Calculated properties

At the PBE level, W5MoN6 (No. 25) (+0.75% shear strain between [010] and [001]) shows a density of states within about 0.4 eV of the Fermi energy of 0.493 states/eV per atom, an E_strain of 0.145 meV per atom and a τ_shear of 0.612 GPa.

According to revPBE, alpha-aluminum trifluoride has a volume of 12.0 Å^3/atom. Experimentally, it has a volume of 10.92 Å³/atom (diffraction).

According to PET-OMAD-S (machine-learned potential), CdHgS2 (R3m) has a formation energy of -0.41 eV atom⁻¹.

According to PBE, GeCO4 (No. 125) (on the lattice of SnCO4) has a calculated E_gap of 0.00 eV.

According to PBE, a sheet of SnGePCl (remark: doubtful: the k-points may have missed a band edge, or a crossing of bands) has a conduction-band effective mass of 0.49 m_0.

According to r2SCAN, Mg2ZnO3 (No. 164) (+1.2% biaxial strain in the (0001) plane) has a conduction-band effective mass of 0.33 m_0.

According to WC, Cs2NiO2 (No. 139) has a magnetic moment per atom of 0.40 μ_B/atom.

According to r2SCAN, InGa2SbBi2 (No. 156) (+0.75% biaxial strain in the (0001) plane) has a lattice strain perpendicular to the (0001) planes of -0.433 %.

At the WC level, CoCu (No. 221) (remark: without LO-TO splitting) shows a highest optical phonon frequency at Γ of 285 cm⁻¹.

According to SevenNet-0 (machine-learned potential), Pt2Ni3Ge2Si3 (No. 156) has a volume of 15.3 Å^3/atom.

At the PBE+D3(BJ) level, In2PI (No. 160) (at 0.5 GPa) shows a volume of 32.7 Å^3/atom.

According to r2SCAN, HfTiSi2 (P21/m) (+1.2% biaxial strain in the (001) plane) has a maximum first-shell Hf–neighbour separation r_max of 2.818 Å and a lattice strain perpendicular to the (001) planes of -0.961 %.

At the LDA level, GaCBr (No. 164) shows a formation energy of -0.06 eV atom⁻¹.

At the GFN1-xTB (tight binding) level, an atomically thin sheet of germanium (remark: without LO-TO splitting) shows a highest optical phonon frequency at Γ of 324 cm⁻¹.

According to PET-OMAD-S (machine-learned potential), an atomically thin sheet of ordered SnS1.25Se0.75 (+0.5% uniaxial strain in its plane, at right angles to a shortest lattice vector) has an E_strain of 0.192 meV per atom and a σ2D (uniaxial, tensile positive) of 0.304 N/m.

According to SCAN, L10 AuAg (+3% uniaxial strain along [100]) has a density of states within about 0.2 eV of the Fermi energy of 0.285 states/eV per atom and an average band velocity magnitude at EF of 12.84 10⁵ m/s.

According to HSE06, silicon dioxide (No. 15) has a calculated E_gap of 7.61 eV. As measured, SiO2 (amorphous, fused silica) has a band gap of 8.9 eV.

According to PBE, ordered Mg0.875Zn0.125O (No. 10) has a shortest bond length from Mg to its first coordination sphere of 2.109 Å and a maximum first-shell Mg–neighbour separation r_max of 2.136 Å.

According to PET-OMAD-S (machine-learned potential), tantalum hemicarbide (No. 227) (remark: doubtful: the cell is unstable against strain in DFT) has an elastic tensor component C11 of 220.6 GPa, an elastic tensor component C12 of 225.2 GPa and an elastic tensor component C44 of 88.28 GPa.

According to HSE03, ordered Si0.5Ge0.5 (No. 166) (-2% uniaxial strain along [11-20]) has a calculated direct gap Eg,dir of 1.300 eV.

At the PBEsol level, SnSi3CGe3 (No. 25) (-1.2% biaxial strain in the (001) plane) shows a volume of 18.8 Å^3/atom.

At the PBE level, monoclinic Li2ZrO3 (C2/c) (+3% biaxial strain in the (001) plane) (remark: doubtful) shows a direction-averaged hole mass mh (harmonic mean) of 1.542 m_0.

According to r2SCAN, an atomically thin sheet of ordered In0.5Ga0.5S has a calculated direct gap Eg,dir of 2.466 eV.

At the HSE06@PBE level, InGa3Al2N6 (No. 115) (-0.75% biaxial strain in the (110) plane) shows a calculated direct gap Eg,dir of 2.514 eV.

At the LDA level, NiAs-type nickel bismuthide (+2% uniaxial strain along [0001]) (remark: without LO-TO splitting) shows a highest optical phonon frequency at Γ of 209 cm⁻¹.

At the GFN1-xTB (tight binding) level, B3 aluminum arsenide (-2% biaxial strain in the (001) plane) shows a volume of 21.3 Å^3/atom. Experimentally, unstrained AlAs (F-43m) has a volume of 22.67 Å³/atom (diffraction).

According to GFN1-xTB (tight binding), ordered Zr0.125Ti0.875N (No. 12) has a volume of 9.2 Å^3/atom.

According to PBE, ordered Hf0.5Zr0.5N (No. 187) (+3.6% uniaxial strain along [0001], other dimensions held) has a density of states within about 0.2 eV of the Fermi energy of 0.329 states/eV per atom, an E_strain of 24.08 meV per atom and a uniaxial tensile stress (negative in compression) of 17.55 GPa.

According to vdW-DF-cx, tetragonal perovskite barium titanium oxide (+0.5% uniaxial strain along [001]) has a volume of 12.9 Å^3/atom. In experiments on unstrained BaTiO3 (P4mm), the volume is 12.86 Å³/atom (diffraction).

According to SCAN, baddeleyite-type TiO2 (P21/c) (remark: doubtful) has a direction-averaged hole mass mh (harmonic mean) of 2.429 m_0. When TiO2 (anatase, I41/amd) is measured, the hole mass is 0.8 m_e (298 K).

According to PBE, ZrTi5N6 (No. 12) (-1.2% uniaxial strain along [100]) has a maximum first-shell N–neighbour separation r_max of 2.220 Å and an average lateral strain of 0.308 %.

At the PBEsol level, TiSi2-type titanium digermanide (-1.5% biaxial strain in the (001) plane) shows a volume of 15.1 Å^3/atom. When unstrained TiGe2 (Fddd) is measured, the volume is 15.97 Å³/atom (diffraction).